Calculated properties

formula  symmetry  case  method  remark  total magnetic moment per atom [μB/atom]  expt.
orthorhombic Fe2Pt  Cmmm, #65  constrained to the Fe2Co lattice  HISS  -  2.21  -
tetragonal PbNi2Sn2O7  I4/mmm, #139  constrained to the BaNi2Sn2O7 lattice  r²SCAN  -  0.33  -
tetragonal Sc5Co4Fe  P4/mmm, #123  -  LDA  -  0.16  -
orthorhombic YErC4  Cmmm, #65  constrained to the LaYC4 lattice  HSE06  -  0.50  -
cubic ZrRhCo4  F-43m, #216  -  LDA  -  0.99  -
Na3UO4  I4/mmm  -  PBEsol  -  0.12  -
Co7Cu  Fm-3m  -  LDA  -  1.34  -
orthorhombic iron dicarbide (FeC2)  Cmmm, #65  constrained to the FeB2 lattice  PBEsol  -  0.16  -
tetragonal PdCo8  I4/mmm, #139  +2% (001) biaxial strain  r²SCAN  -  1.71  -
1T-VS2  P-3m1  +2.4% uniaxial strain along [11-20], other dimensions held  r2SCAN-L  -  0.33  -
CsGdS2  P63/mmc  -  LDA+U+SOC  -  1.73  -
PrCoSi  P4/nmm  -  MS-B86bl  4f moments left out  0.09  -
TiVS4  P2/m  -  PBEsol+SOC  -  0.14  -
CaOsRuO6  P312  on the lattice of SrOsRuO6  PBEsol  doubtful  0.00  -
tetragonal Mg3Ti4Al  P4/mmm, #123  constrained to the Mg3Sc4Al lattice  mBEEF  -  0.82  -
cubic Ba2RuZnO6  Fm-3m, #225  -2% [111] uniaxial strain  LDA  not the ground state  0.18  -
CrAu2Pd  P4/mmm  -  r2SCAN+rVV10  -  1.06  -
VHfS3Se  P3m1  -  r2SCAN+D3(BJ)  -  0.17  -
hexagonal manganese monogermanide (MnGe)  P6/mmm, #191  -  optB88-vdW+SOC  -  0.97  MnGe (cubic B20 (FeSi type), P213): saturation moment per atom 1 μB (ceramic, high-field magnetisation)
tetragonal Ti2PdCu  P4/mmm, #123  constrained to the Sc2PdCu lattice  PBEsol  -  0.27  -
cubic CrAg3Se4  P-43m, #215  -  LDA  -  0.00  -
cubic Sc2IrCo  Fm-3m, #225  -  LDA  -  0.00  -
orthorhombic LaCo3Pd2  Cmmm, #65  -  HSE06  doubtful: the cells may be in different spin or electronic states, so their differences needn't come from the stated change  0.95  -
tetragonal CrFe4  I4/mmm, #139  -  rVV10  doubtful  1.63  -